Calculated properties

According to r²SCAN, ZrVP (space group Pnma) (-0.5% biaxial strain in the (100) plane) has a volume of 15 Å^3/atom. Measurements on unstrained ZrVP (Pnma) find a volume of 15.39 Å³/atom (diffraction). At the GGA-PBE level, monoclinic Sr2PtSO6 (space group C2/m, #12) (remark: doubtful) shows a harmonic average of the effective mass of holes over crystal directions of 3.008 mₑ. According to LDA, La2MnSb4 (space group P-4m2) has a calculated bandgap energy of 0.0 eV. According to SevenNet-0 (machine-learned potential), trigonal TaNb2P3 (space group P-3m1, #164) has a bulk elastic modulus of 155 GPa. At the MACE-MPA-0 (machine-learned potential) level, Pb2Sn4SSe5 (space group Cm) shows a volume of 28 Å^3/atom. At the GLLB-SC level, rutile-type CaBr2 (space group P42/mnm) (at 1 GPa) shows a CBM effective mass of 0.37 mₑ. At the WC level, cubic Mn3AlC (space group Pm-3m, #221) (ferromagnetic order) shows a net spin moment of 0.8 Bohr magnetons per atom. As measured, Mn3AlC (Pm-3m) has a saturation moment per atom of 0.726 μB (powder, 77 K, Faraday balance). At the PET-MAD-S 1.6 (machine-learned potential) level, monoclinic Sn2Bi2SeTe4 (space group Cm, #8) shows a formation enthalpy of -0.3 eV atom⁻¹. According to GGA-PBEsol, tetragonal CaScGaC2 (space group P-4m2, #115) has a CBM effective mass of 1.15 mₑ. At the r2SCAN+rVV10 level, orthorhombic Ta2NbMoSe8 (space group Imm2, #44) (under biaxial strain of +3.6% in the (010) plane, other dimensions fixed) (remark: doubtful) shows an average DOS within approximately ±0.4 eV of the Fermi level of 0.561 states/eV per atom. At the PET-MAD-S 1.6 (machine-learned potential) level, tetragonal ZrGa3 (space group I4/mmm, #139) (lattice parameters set to TaGa3 values) shows a lowest zone-centre optic mode frequency (negative when imaginary) of 57.21 cm^-1. According to LDA, Co4Ni3Cu (space group Pmmm) (-3% uniaxial strain along [010]) has a net spin moment of 1.0 Bohr magnetons per atom. According to GGA-PBEsol, orthorhombic IrPtSi2 (space group Pmn21, #31) (under uniaxial strain of -1.5% in the [010] direction) has a longest Pt–neighbour distance in the first coordination sphere of 2.994 Å and an average strain perpendicular to the loading direction of 0.404 %. According to GGA-PBEsol, monoclinic Ge2HfN4 (space group Pm, #6) has a CBM effective mass of 0.30 mₑ. At the GGA-PBEsol level, GaB4N3P2 (space group R3m) (+3% biaxial strain in the (0001) plane) shows a volume of 10 Å^3/atom. At the GGA-PBEsol level, Cu2ZnSnSe4 (space group I-42m) (-0.8% biaxial strain in the (001) plane) shows an out-of-plane strain ε_⊥ for the (001) orientation of 1.023 %.